Relaxed structures from a DFT study of interstitial Ta in LaAlO3 (R-3c)

They can include metastable forms and reference structures, such as a clean host or a free molecule. Learned potentials proposed many of the starting structures, and made any amorphous part.

A periodic cell (Al16La16O48Ta, net moment 1 μB), relaxed in DD-RSH-CAM with forces of up to 0.10 eV/Å left:
81
Lattice="-5.3688 3.0997 8.7405 -5.3688 -3.0997 -8.7405 0 -6.1993 8.7405" pbc="T T T"
La -5.361 -3.105 -5.461
O -5.295 -4.608 -3.34
O -4.108 -2.204 -3.334
O -6.814 -2.41 -3.245
Al -5.431 -3.118 -2.274
La -2.256 -1.274 -1.453
O -3.95 -3.947 -1.226
O -5.571 -1.483 -1.184
La -5.363 -6.172 -1.08
O -6.663 -4.014 -1.093
La -8.046 -1.569 -1.084
Ta -4.027 -2.326 -0.002
O -5.297 -7.707 1.023
O -8.147 -3.042 1.021
O -4.107 -5.356 1.096
O -6.814 -0.641 1.081
O -1.392 -0.638 1.089
O -6.86 -5.546 1.182
O -2.484 -3.17 1.18
O -9.488 -0.785 1.192
O -4.104 -0.706 1.221
La -5.798 -3.379 1.45
Al -5.363 -6.277 2.206
Al -8.116 -1.51 2.203
Al -2.623 -1.534 2.269
O -3.939 -6.95 3.184
La -2.714 -4.637 3.245
O -1.24 -2.242 3.24
O -6.614 -7.153 3.287
La -8.118 -4.671 3.331
O -9.336 -2.452 3.303
O -3.946 -2.448 3.33
O -6.704 -2.217 3.336
O -8.156 -0.031 3.312
La -5.377 -0.021 3.278
O -2.759 -0.044 3.336
O -5.443 -4.757 3.431
Al -5.363 -3.095 4.448
Al -0.015 -3.086 4.377
Al -2.671 1.533 4.359
O -2.612 -6.094 5.306
O -7.974 -6.152 5.394
O -1.44 -3.699 5.449
O -5.267 -1.521 5.425
O -6.718 0.665 5.401
O -4.086 0.898 5.434
La -5.341 -6.213 5.492
O -9.489 -3.944 5.527
O -6.8 -3.725 5.484
La -2.692 -1.55 5.457
La -8.047 -1.532 5.457
O -4.116 -3.902 5.552
Al -2.691 -4.575 6.531
Al -5.308 -0.043 6.534
Al -8.045 -4.642 6.569
O -3.935 -0.767 7.544
O -3.947 -5.497 7.64
O -6.631 -5.319 7.588
O -1.194 -5.305 7.555
La -5.359 -3.101 7.648
O -9.276 -5.554 7.675
O -8.132 -3.155 7.709
O -2.757 -3.145 7.714
O -6.609 -0.912 7.655
O -5.276 1.489 7.715
Al -5.425 -6.101 8.719
Al -2.748 -1.583 8.71
Al -10.675 -6.169 8.767
Al -7.998 -1.651 8.757
La -8.063 -4.653 9.828
La -2.692 -4.679 9.815
O -5.291 -4.598 9.768
O -4.148 -2.197 9.802
La -5.377 0.018 9.822
O -6.792 -2.433 9.889
Al -5.378 -3.11 10.907
O -6.624 -4.026 11.993
O -3.934 -3.808 11.95
O -5.45 -1.6 12.083
Al -8.06 -4.657 13.029
La -5.304 -3.08 14.146

A periodic cell (Al16La16O48Ta, charge +3, net moment 2 μB), relaxed in DD-RSH-CAM:
81
Lattice="-5.3688 3.0997 8.7405 -5.3688 -3.0997 -8.7405 0 -6.1993 8.7405" pbc="T T T"
La -5.406 -3.142 -5.518
O -4.218 -2.218 -3.556
O -5.443 -4.65 -3.283
O -6.892 -2.428 -3.157
Al -5.371 -3.065 -2.405
O -3.629 -3.754 -1.479
La -2.36 -1.311 -1.321
O -5.191 -1.451 -1.24
La -5.324 -6.14 -1.108
La -8.041 -1.556 -1.09
O -6.165 -3.744 -0.809
Ta -4.347 -2.806 0.054
O -4.183 -4.887 0.813
O -2.504 -2.996 0.937
O -5.31 -7.601 0.994
O -4.136 -1.025 1.048
O -6.842 -0.822 0.995
O -1.438 -0.571 1.016
O -8.268 -3.134 1.14
O -9.538 -0.775 1.18
O -6.952 -5.521 1.314
La -6.068 -3.407 1.726
Al -8.186 -1.457 2.204
Al -2.68 -1.541 2.172
Al -5.445 -6.301 2.272
O -3.866 -6.815 3.048
O -1.281 -2.257 3.159
O -2.808 -0.034 3.249
O -8.078 0.063 3.21
La -2.693 -4.643 3.262
O -3.973 -2.483 3.325
La -5.394 0.023 3.323
O -6.593 -7.179 3.375
O -9.369 -2.317 3.373
O -6.732 -2.157 3.417
O -5.436 -4.775 3.453
La -8.269 -4.729 3.476
Al -2.711 -7.727 4.288
Al -0.046 -3.071 4.364
Al -2.702 1.508 4.379
Al -5.331 -3.105 4.527
O -1.462 -3.809 5.325
O -8.03 -6.188 5.445
O -2.701 -6.183 5.423
La -8.003 -1.572 5.386
La -2.711 -1.58 5.406
O -4.155 0.872 5.367
La -5.363 -6.19 5.476
O -9.489 -3.927 5.539
O -6.785 -3.799 5.48
O -5.27 -1.548 5.48
O -6.803 0.675 5.505
O -4.1 -3.915 5.606
Al -2.639 -4.581 6.547
Al -8.033 -4.66 6.602
Al -5.289 -0.039 6.559
O -1.169 -5.351 7.487
O -3.747 -0.686 7.512
O -6.577 -5.4 7.589
La -5.35 -3.178 7.641
O -2.527 -3.017 7.641
O -9.247 -5.525 7.721
O -8.058 -3.151 7.711
O -5.335 1.527 7.662
O -3.848 -5.387 7.789
O -6.418 -0.957 7.755
Al -5.356 -6.197 8.735
Al -10.692 -6.13 8.732
Al -7.856 -1.632 8.679
Al -2.819 -1.621 8.785
O -4.228 -2.338 9.679
La -8.026 -4.711 9.821
La -5.376 0.014 9.836
O -5.362 -4.752 9.9
La -2.699 -4.647 9.853
O -6.871 -2.439 9.97
Al -5.404 -3.133 10.922
O -3.918 -3.789 11.943
O -5.356 -1.542 12.005
O -6.579 -3.94 12.128
La -5.337 -3.09 14.17

A periodic cell (Al16La16O48Ta, charge +3), relaxed in DD-RSH-CAM with forces of up to 0.19 eV/Å left:
81
Lattice="-5.3688 3.0997 8.7405 -5.3688 -3.0997 -8.7405 0 -6.1993 8.7405" pbc="T T T"
La -5.388 -3.155 -5.511
O -4.206 -2.237 -3.542
O -5.455 -4.658 -3.269
O -6.884 -2.412 -3.138
Al -5.379 -3.08 -2.394
O -3.669 -3.757 -1.439
La -2.33 -1.332 -1.371
O -5.145 -1.444 -1.218
La -5.334 -6.119 -1.081
La -8.053 -1.567 -1.083
O -6.166 -3.686 -0.795
Ta -4.281 -2.674 0.068
O -4.16 -4.84 0.846
O -2.515 -2.955 0.915
O -5.281 -7.606 0.998
O -6.816 -0.848 0.986
O -1.415 -0.564 1.048
O -8.295 -3.151 1.127
O -4.119 -0.96 1.075
O -9.518 -0.776 1.179
O -6.955 -5.58 1.277
La -6.103 -3.478 1.717
Al -8.168 -1.471 2.208
Al -2.652 -1.516 2.197
Al -5.445 -6.329 2.285
O -3.866 -6.841 3.051
O -1.282 -2.276 3.157
O -8.069 0.061 3.201
La -2.706 -4.654 3.269
O -3.983 -2.49 3.287
La -5.398 0.015 3.321
O -2.794 -0.046 3.28
O -6.587 -7.2 3.378
O -9.373 -2.31 3.379
O -6.743 -2.167 3.424
O -5.433 -4.808 3.462
La -8.264 -4.725 3.474
Al -0.046 -3.082 4.37
Al -2.699 1.507 4.381
Al -5.343 -3.101 4.507
O -1.46 -3.82 5.322
O -8.036 -6.183 5.433
O -2.713 -6.18 5.411
La -8.006 -1.559 5.399
La -2.714 -1.588 5.404
O -4.15 0.872 5.369
La -5.362 -6.194 5.476
O -9.489 -3.922 5.542
O -6.787 -3.796 5.487
O -5.266 -1.55 5.47
O -6.789 0.66 5.477
O -4.1 -3.906 5.588
Al -2.642 -4.576 6.545
Al -8.043 -4.663 6.599
Al -5.282 -0.044 6.55
O -1.176 -5.343 7.501
O -3.765 -0.702 7.502
O -6.585 -5.415 7.579
La -5.364 -3.173 7.622
O -2.533 -3.002 7.616
O -9.25 -5.53 7.715
O -8.072 -3.155 7.72
O -6.443 -0.952 7.741
O -5.321 1.518 7.668
O -3.87 -5.353 7.786
Al -5.361 -6.155 8.733
Al -10.688 -6.129 8.736
Al -7.873 -1.641 8.684
Al -2.846 -1.634 8.775
O -4.242 -2.349 9.664
La -8.028 -4.718 9.818
La -2.704 -4.664 9.845
La -5.377 0.014 9.835
O -5.394 -4.739 9.894
O -6.876 -2.416 9.977
Al -5.406 -3.131 10.92
O -3.913 -3.799 11.93
O -5.342 -1.546 12.006
O -6.58 -3.933 12.126
Al -8.076 -4.63 13.017
La -5.331 -3.081 14.169

A periodic cell (Al16La16O48Ta, charge -1, net moment 2 μB), relaxed in DD-RSH-CAM with forces of up to 0.10 eV/Å left:
81
Lattice="-5.3688 3.0997 8.7405 -5.3688 -3.0997 -8.7405 0 -6.1993 8.7405" pbc="T T T"
La -5.417 -3.108 -5.42
O -5.178 -4.583 -3.343
O -6.787 -2.377 -3.333
O -4.103 -2.26 -3.294
Al -5.382 -3.027 -2.176
O -5.456 -1.445 -1.196
La -8.074 -1.565 -1.113
La -2.727 -1.53 -1.091
O -3.999 -3.732 -1.033
O -6.723 -3.636 -0.91
La -4.98 -6.459 -0.728
Al -2.658 -4.598 0.028
Al -0.04 -0.07 0.028
O -4.095 -0.909 1.016
O -6.776 -5.53 1.1
La -5.404 -3.123 1.086
O -2.584 -3.128 1.15
O -9.48 -0.932 1.064
O -6.786 -0.749 1.055
O -1.417 -0.74 1.07
O -5.29 -7.839 1.246
O -4.026 -5.333 1.19
O -8.035 -3.157 1.216
Al -2.713 -1.548 2.113
Al -8.105 -1.562 2.189
Al -5.406 -6.181 2.269
O -2.829 0.111 3.135
O -5.535 -4.601 3.231
O -4.094 -2.395 3.191
O -8.188 0.065 3.21
La -5.477 0.05 3.231
O -6.702 -6.988 3.311
La -8.099 -4.628 3.278
La -2.713 -4.603 3.295
O -9.383 -2.362 3.299
O -6.73 -2.188 3.316
O -1.343 -2.199 3.281
O -4.023 -6.82 3.364
Al -8.079 -7.659 4.353
Al -2.736 -7.731 4.4
Al -5.46 -3.131 4.353
La -3.137 -1.269 5.107
O -1.395 -4.093 5.292
O -9.435 -3.999 5.424
O -4.119 -3.997 5.414
O -6.786 -3.862 5.414
O -6.819 0.659 5.44
O -4.166 0.919 5.442
O -7.964 -6.224 5.522
La -5.394 -6.199 5.473
La -8.093 -1.555 5.476
O -5.466 -1.596 5.547
O -2.662 -6.284 5.577
Al -8.022 -4.673 6.527
Al -2.737 -4.701 6.557
Ta -1.373 -2.316 6.562
Al -5.465 0.043 6.595
La -5.395 -3.076 7.646
O -8.022 -3.032 7.574
O -5.524 1.595 7.599
O -9.323 -5.547 7.679
O -4.016 -5.469 7.675
O -1.332 -5.351 7.714
O -6.668 -5.288 7.681
O -2.94 -3.147 7.725
O -6.701 -0.767 7.708
O -4.052 -0.629 7.697
Al -5.383 -6.197 8.721
Al -2.743 -1.512 8.796
La -2.704 -4.622 9.803
O -6.758 -2.441 9.806
O -4.104 -2.267 9.823
La -5.39 -0.002 9.846
La -8.009 -4.679 9.888
O -5.3 -4.693 9.912
Al -5.383 -3.067 10.933
O -5.452 -1.472 11.906
O -6.702 -3.88 12.067
O -4.007 -3.697 12.057
Al -5.376 -0.017 13.066
La -5.412 -3.062 14.234

A periodic cell (Al16La16O48Ta, charge -1), relaxed in DD-RSH-CAM:
81
Lattice="-5.3688 3.0997 8.7405 -5.3688 -3.0997 -8.7405 0 -6.1993 8.7405" pbc="T T T"
La -5.428 -3.102 -5.429
O -5.194 -4.58 -3.354
O -6.773 -2.366 -3.329
O -4.095 -2.25 -3.291
Al -5.359 -2.994 -2.186
O -5.476 -1.458 -1.179
La -8.082 -1.559 -1.107
La -2.71 -1.536 -1.084
O -4.002 -3.728 -1.043
O -6.724 -3.696 -0.947
La -5.023 -6.434 -0.765
Al -2.665 -4.606 0.024
Al -0.04 -0.062 0.025
O -4.095 -0.91 1.02
O -6.786 -5.523 1.114
La -5.398 -3.117 1.092
O -2.594 -3.132 1.149
O -9.478 -0.929 1.058
O -1.416 -0.76 1.056
O -6.786 -0.741 1.06
O -4.034 -5.334 1.181
O -8.013 -3.146 1.202
O -5.313 -7.844 1.251
Al -2.713 -1.549 2.12
Al -8.1 -1.555 2.188
Al -5.405 -6.18 2.261
O -2.806 0.115 3.13
O -5.525 -4.596 3.232
O -4.085 -2.394 3.2
La -5.457 0.038 3.245
O -8.197 0.064 3.211
O -6.703 -6.969 3.325
La -8.082 -4.635 3.283
La -2.72 -4.61 3.289
O -9.376 -2.366 3.288
O -6.728 -2.186 3.319
O -1.332 -2.206 3.267
O -4.023 -6.818 3.361
Al -8.079 -7.667 4.357
Al -2.731 -7.731 4.393
Al -5.454 -3.123 4.357
La -3.094 -1.297 5.147
O -1.394 -4.033 5.328
O -9.431 -3.996 5.412
O -4.116 -4.001 5.424
O -6.783 -3.876 5.406
O -6.815 0.659 5.438
O -4.156 0.909 5.445
O -7.971 -6.225 5.528
La -5.408 -6.192 5.466
La -8.086 -1.556 5.479
O -2.642 -6.27 5.56
O -5.474 -1.605 5.559
Al -8.029 -4.667 6.532
Al -2.76 -4.734 6.567
Ta -1.376 -2.315 6.56
Al -5.459 0.038 6.59
La -5.401 -3.073 7.642
O -8.014 -3.024 7.562
O -5.517 1.596 7.594
O -9.332 -5.537 7.676
O -4.024 -5.478 7.673
O -1.345 -5.362 7.711
O -6.673 -5.287 7.684
O -2.924 -3.148 7.735
O -6.704 -0.753 7.715
O -4.056 -0.633 7.71
Al -5.388 -6.197 8.729
Al -2.766 -1.51 8.832
La -2.69 -4.627 9.81
O -6.761 -2.444 9.803
O -4.111 -2.264 9.833
La -5.406 0.006 9.839
La -8.031 -4.669 9.876
O -5.29 -4.693 9.911
Al -5.388 -3.075 10.934
O -5.474 -1.484 11.92
O -6.7 -3.888 12.062
O -4.01 -3.7 12.064
Al -5.353 -0.02 13.03
La -5.405 -3.069 14.229

A periodic cell (Al16La16O48Ta, net moment 3 μB), relaxed in DD-RSH-CAM with forces of up to 0.12 eV/Å left:
81
Lattice="-5.3688 3.0997 8.7405 -5.3688 -3.0997 -8.7405 0 -6.1993 8.7405" pbc="T T T"
La -5.375 -3.113 -5.456
Al -8.033 -1.574 -4.378
O -5.324 -4.595 -3.363
O -4.091 -2.194 -3.312
O -6.803 -2.398 -3.228
Al -5.405 -3.12 -2.24
La -2.213 -1.254 -1.487
O -3.954 -4.018 -1.267
O -5.578 -1.487 -1.171
La -5.356 -6.166 -1.073
O -6.656 -4.015 -1.073
La -8.045 -1.566 -1.087
Ta -4.027 -2.327 -0.002
O -5.294 -7.704 1.025
O -8.14 -3.049 1.032
O -4.124 -5.339 1.102
O -6.812 -0.651 1.092
O -1.399 -0.637 1.069
O -6.87 -5.546 1.191
O -2.476 -3.166 1.167
O -9.493 -0.793 1.19
O -4.101 -0.634 1.263
La -5.841 -3.399 1.483
Al -5.365 -6.285 2.21
Al -8.125 -1.503 2.208
Al -2.65 -1.533 2.236
O -3.939 -6.937 3.192
La -2.705 -4.635 3.242
O -1.251 -2.255 3.223
O -6.612 -7.155 3.295
La -8.142 -4.682 3.343
O -9.344 -2.452 3.302
O -3.963 -2.458 3.308
O -6.714 -2.227 3.34
O -8.165 -0.031 3.318
La -5.373 -0.023 3.278
O -5.464 -4.751 3.426
O -2.73 -0.058 3.359
Al -0.021 -3.078 4.374
Al -5.364 -3.095 4.457
O -2.59 -6.1 5.311
O -7.984 -6.148 5.389
O -1.442 -3.697 5.442
O -5.258 -1.521 5.419
O -6.709 0.674 5.397
O -4.079 0.899 5.435
La -5.349 -6.216 5.496
O -9.486 -3.927 5.537
O -4.116 -3.914 5.544
O -6.798 -3.726 5.492
La -8.051 -1.529 5.458
La -2.679 -1.541 5.452
Al -2.689 -4.567 6.527
Al -5.298 -0.049 6.529
Al -8.037 -4.642 6.579
O -1.184 -5.305 7.545
O -3.93 -0.759 7.547
O -3.93 -5.514 7.634
O -6.622 -5.34 7.582
O -6.611 -0.902 7.645
O -9.269 -5.557 7.676
O -8.106 -3.174 7.735
La -5.373 -3.108 7.651
O -2.76 -3.147 7.712
O -5.283 1.497 7.704
Al -5.401 -6.132 8.733
Al -8.022 -1.62 8.744
Al -2.755 -1.59 8.706
Al -10.668 -6.162 8.771
O -5.317 -4.578 9.742
La -2.699 -4.685 9.809
La -8.049 -4.646 9.826
O -4.154 -2.194 9.801
La -5.378 0.015 9.825
O -6.802 -2.412 9.894
Al -5.386 -3.111 10.898
O -3.937 -3.824 11.94
O -6.625 -4.026 11.984
O -5.44 -1.605 12.088
Al -8.06 -4.657 13.02
La -5.281 -3.07 14.134

A periodic cell (Al16La16O48Ta, charge +2, net moment 3 μB), relaxed in DD-RSH-CAM:
81
Lattice="-5.3688 3.0997 8.7405 -5.3688 -3.0997 -8.7405 0 -6.1993 8.7405" pbc="T T T"
La -5.339 -3.241 -5.524
O -6.704 -2.527 -3.372
O -5.185 -4.712 -3.212
O -3.959 -2.37 -3.206
Al -5.365 -3.193 -2.127
La -5.363 -6.203 -1.056
O -6.719 -3.976 -1.133
La -8.041 -1.55 -1.067
O -5.527 -1.567 -1.098
La -2.682 -1.576 -1.061
O -4.048 -3.788 -0.967
Al -5.364 -9.294 0.005
Al -7.981 -4.623 0.059
Al -2.75 -4.628 0.055
Al -5.362 -0.088 0.133
O -6.706 -5.547 1.039
O -9.392 -0.894 1.05
O -5.188 -7.766 1.096
O -7.836 -3.111 1.148
La -5.353 -3.121 1.12
O -4.026 -0.908 1.054
O -4.043 -5.336 1.171
O -2.542 -3.102 1.153
O -6.696 -0.709 1.198
O -1.328 -0.706 1.19
Al -5.365 -6.21 2.132
Al -8.018 -1.568 2.213
Al -2.709 -1.559 2.219
O -6.72 -7.135 3.179
O -9.399 -2.421 3.242
O -4.032 -2.418 3.235
O -3.961 -6.945 3.275
La -8.041 -4.663 3.324
O -5.527 -4.673 3.285
La -2.68 -4.674 3.291
O -8.185 -0.025 3.28
La -5.372 -0.005 3.311
O -2.89 -0.016 3.284
O -6.701 -2.219 3.379
O -1.335 -2.234 3.381
Al -5.365 -3.039 4.299
Al -10.731 -3.132 4.426
Al -7.977 1.5 4.377
Al -2.748 1.496 4.373
La -5.396 -6.774 5.104
O -9.403 -4.011 5.414
O -3.938 -3.941 5.358
O -6.679 0.661 5.399
O -7.878 -6.246 5.495
O -2.517 -6.234 5.503
O -6.788 -3.762 5.48
La -8.047 -1.552 5.494
O -5.2 -1.56 5.53
La -2.687 -1.577 5.499
O -1.318 -3.796 5.571
O -4.009 0.848 5.565
Al -8.176 -4.669 6.582
Ta -5.363 -4.662 6.587
Al -2.551 -4.657 6.591
Al -5.363 0.065 6.559
O -9.409 -5.53 7.602
O -6.769 -0.757 7.638
O -5.543 1.585 7.643
O -3.939 -5.564 7.693
O -8.21 -3.092 7.67
O -2.849 -3.081 7.678
O -6.789 -5.385 7.815
O -1.324 -5.315 7.759
O -4.023 -0.6 7.804
La -5.33 -2.55 8.069
La -2.688 -4.663 9.849
La -8.048 -4.653 9.882
O -5.201 -4.653 9.887
O -6.766 -2.382 9.897
O -4.007 -2.191 9.994
La -5.387 0.112 9.954
Al -5.363 -3.117 11.04
O -6.684 -3.99 12.001
O -4.021 -3.78 12.133
O -5.54 -1.56 12.077
La -5.364 -3.123 14.228

A periodic cell (Al16La16O48Ta, charge +4, atomic moments summing to 0.7 μB), relaxed in r2SCAN with forces of up to 0.22 eV/Å left:
81
Lattice="-5.3688 3.0997 8.7405 -5.3688 -3.0997 -8.7405 0 -6.1993 8.7405" pbc="T T T"
Al -5.377 -3.095 -8.701
La -5.484 -3.039 -5.469
Al -8.081 -1.534 -4.291
O -4.192 -2.251 -3.376
O -5.407 -4.639 -3.225
O -6.864 -2.4 -3.166
Al -5.46 -3.033 -2.146
O -3.946 -3.707 -1.155
La -5.466 -6.263 -1.11
La -8.076 -1.549 -1.068
O -5.411 -1.5 -1.098
La -2.678 -1.415 -1.073
O -6.593 -3.897 -0.951
Al -7.983 -4.591 0.069
Ta -2.71 -4.627 0.067
Al -5.39 -0.058 0.068
O -4.161 -5.432 1.005
O -6.828 -0.731 1.035
O -5.43 -7.742 1.145
O -8.074 -3.049 1.099
O -1.456 -0.709 1.059
O -2.621 -3.077 1.168
La -5.481 -3.038 1.157
O -4.148 -0.915 1.198
O -9.501 -0.794 1.212
O -6.782 -5.415 1.253
Al -8.06 -1.539 2.184
Al -5.398 -6.192 2.258
Al -2.703 -1.511 2.26
O -3.925 -6.886 3.202
O -6.636 -2.269 3.189
La -8.078 -4.648 3.322
O -5.322 -4.638 3.306
O -9.362 -2.365 3.331
O -1.272 -2.22 3.258
O -8.072 0.033 3.28
La -5.37 0.014 3.325
O -2.719 0.051 3.298
O -6.638 -7 3.423
La -2.696 -4.637 3.445
O -3.924 -2.356 3.412
Al -5.339 -3.108 4.312
Al -2.709 -7.677 4.4
Al -0.063 -3.113 4.399
La -8.435 -1.281 5.216
O -6.852 -3.771 5.357
O -1.465 -3.803 5.441
O -5.509 -1.541 5.44
O -4.15 0.807 5.43
La -5.407 -6.16 5.536
O -2.749 -6.168 5.504
O -9.536 -3.968 5.538
La -2.705 -1.54 5.525
O -8.039 -6.216 5.561
O -4.139 -3.889 5.626
O -6.871 0.754 5.611
Al -6.525 -2.493 6.54
Al -8.108 -4.708 6.582
Al -2.659 -4.657 6.581
Al -5.351 0.049 6.585
O -8.042 -3.014 7.442
O -1.234 -5.411 7.568
O -6.566 -0.955 7.625
O -3.924 -0.774 7.604
O -6.603 -5.281 7.659
O -2.535 -3.112 7.741
O -5.372 1.516 7.727
O -3.877 -5.512 7.82
O -9.308 -5.421 7.802
La -4.826 -3.394 8.178
La -8.071 -4.767 9.921
O -6.776 -2.471 9.931
La -5.272 0.068 9.937
O -5.337 -4.73 10.035
La -2.601 -4.663 9.999
O -4.045 -2.193 9.981
Al -5.369 -3.101 11.107
O -3.949 -3.765 12.087
O -5.469 -1.518 12.052
O -6.636 -3.901 12.185
La -5.369 -3.111 14.244

A periodic cell (Al16La16O48Ta, charge +2, atomic moments summing to 0.8 μB), relaxed in r2SCAN with forces of up to 0.29 eV/Å left:
81
Lattice="-5.3688 3.0997 8.7405 -5.3688 -3.0997 -8.7405 0 -6.1993 8.7405" pbc="T T T"
La -5.374 -3.097 -5.491
O -5.301 -4.621 -3.341
O -6.83 -2.401 -3.263
O -4.116 -2.196 -3.341
Al -5.458 -3.12 -2.32
La -2.175 -1.237 -1.549
O -3.931 -3.847 -1.227
O -5.533 -1.529 -1.154
La -5.381 -6.193 -1.118
O -6.643 -3.999 -1.082
La -8.086 -1.563 -1.12
Ta -4.036 -2.324 -0.037
O -5.325 -7.708 1.007
O -4.143 -5.311 1.048
O -8.172 -3.063 1.019
O -6.825 -0.666 1.044
O -1.438 -0.656 1.02
O -2.548 -3.125 1.091
O -6.885 -5.545 1.166
O -9.511 -0.791 1.16
O -4.151 -0.809 1.164
La -5.912 -3.42 1.492
Al -5.379 -6.278 2.179
Al -8.139 -1.5 2.175
Al -2.624 -1.535 2.257
O -3.954 -6.931 3.158
La -2.71 -4.652 3.235
O -1.253 -2.253 3.201
O -6.635 -7.139 3.273
La -8.175 -4.695 3.333
O -3.965 -2.459 3.281
O -9.35 -2.434 3.285
O -6.726 -2.223 3.31
O -8.165 -0.019 3.276
La -5.397 0.001 3.27
O -2.78 -0.032 3.279
O -5.473 -4.749 3.392
Al -0.026 -3.081 4.347
Al -2.687 1.527 4.332
Al -5.373 -3.1 4.426
O -2.607 -6.105 5.288
O -8.006 -6.166 5.385
La -5.371 -6.205 5.441
O -6.813 -3.746 5.448
O -1.448 -3.713 5.406
La -8.053 -1.556 5.41
La -2.707 -1.555 5.429
O -5.286 -1.536 5.404
O -6.726 0.669 5.37
O -4.1 0.878 5.393
O -9.494 -3.945 5.488
O -4.129 -3.922 5.52
Al -8.057 -4.639 6.546
Al -2.703 -4.575 6.499
Al -5.313 -0.054 6.503
O -1.198 -5.31 7.512
O -3.941 -0.764 7.518
O -3.939 -5.542 7.629
O -6.643 -5.337 7.551
La -5.375 -3.094 7.617
O -6.626 -0.886 7.635
O -9.289 -5.531 7.659
O -8.149 -3.126 7.658
O -2.757 -3.146 7.673
O -5.279 1.509 7.659
Al -10.686 -6.162 8.743
Al -5.454 -6.095 8.69
Al -7.995 -1.659 8.728
Al -2.765 -1.591 8.675
La -8.076 -4.658 9.804
La -2.701 -4.662 9.796
O -5.3 -4.627 9.761
O -4.161 -2.222 9.763
La -5.365 0.007 9.799
O -6.807 -2.417 9.868
Al -5.394 -3.114 10.874
O -3.959 -3.809 11.932
O -6.638 -4.009 11.971
O -5.446 -1.588 12.037
Al -8.078 -4.654 12.993
La -5.278 -3.061 14.088

A periodic cell (Al16La16O48Ta, atomic moments summing to 0.8 μB), relaxed in r2SCAN:
81
Lattice="-5.3688 3.0997 8.7405 -5.3688 -3.0997 -8.7405 0 -6.1993 8.7405" pbc="T T T"
La -5.387 -3.104 -5.447
O -5.179 -4.58 -3.375
O -6.775 -2.38 -3.285
O -4.087 -2.232 -3.325
Al -5.311 -3.006 -2.206
O -3.942 -3.773 -1.103
La -8.048 -1.569 -1.108
O -5.427 -1.513 -1.14
La -2.677 -1.55 -1.095
O -6.654 -3.797 -0.976
La -4.937 -6.471 -0.747
Al -5.362 -0.011 -0.017
O -1.415 -0.758 1.018
O -6.788 -0.726 1.03
O -6.778 -5.524 1.132
O -7.993 -3.132 1.138
La -5.364 -3.113 1.097
O -2.602 -3.122 1.119
O -9.474 -0.918 1.106
O -4.103 -0.897 1.073
O -5.306 -7.845 1.229
O -4.025 -5.333 1.153
Al -2.679 -1.556 2.115
Al -8.064 -1.567 2.176
Al -5.372 -6.196 2.252
O -2.746 0.093 3.137
O -5.451 -4.63 3.248
O -4.027 -2.419 3.214
O -6.656 -2.225 3.245
O -1.274 -2.228 3.234
O -8.12 0.029 3.233
La -5.436 0.032 3.221
O -6.637 -6.994 3.349
O -3.95 -6.855 3.294
La -8.048 -4.648 3.273
La -2.688 -4.64 3.269
O -9.305 -2.402 3.298
Al -8.045 -7.682 4.347
Al -10.673 -3.118 4.282
Al -5.423 -3.137 4.349
Al -2.69 -7.741 4.383
La -3.115 -1.279 5.113
O -1.398 -3.955 5.341
O -6.784 -3.872 5.372
O -4.154 0.891 5.394
O -7.989 -6.228 5.502
La -5.375 -6.202 5.461
O -2.626 -6.239 5.507
O -9.434 -3.983 5.464
O -4.11 -3.979 5.469
La -8.049 -1.567 5.471
O -5.472 -1.591 5.513
O -6.811 0.678 5.491
Al -7.995 -4.68 6.524
Al -2.741 -4.747 6.572
Ta -1.342 -2.326 6.552
Al -5.426 0.028 6.583
O -6.61 -5.331 7.616
O -7.948 -3.061 7.594
La -5.371 -3.085 7.637
O -3.987 -0.67 7.642
O -5.432 1.576 7.605
O -9.267 -5.543 7.712
O -3.965 -5.52 7.691
O -1.277 -5.372 7.652
O -2.872 -3.173 7.741
O -6.636 -0.781 7.735
Al -7.998 -1.515 8.758
Al -2.747 -1.535 8.825
Al -5.376 3.03 8.76
La -2.665 -4.648 9.814
O -4.115 -2.251 9.809
La -5.372 -0.004 9.834
La -7.986 -4.684 9.887
O -5.301 -4.682 9.874
O -6.764 -2.427 9.862
Al -5.357 -3.086 10.931
O -3.946 -3.735 12.001
O -5.427 -1.521 11.968
O -6.633 -3.926 12.076
La -5.373 -3.085 14.214
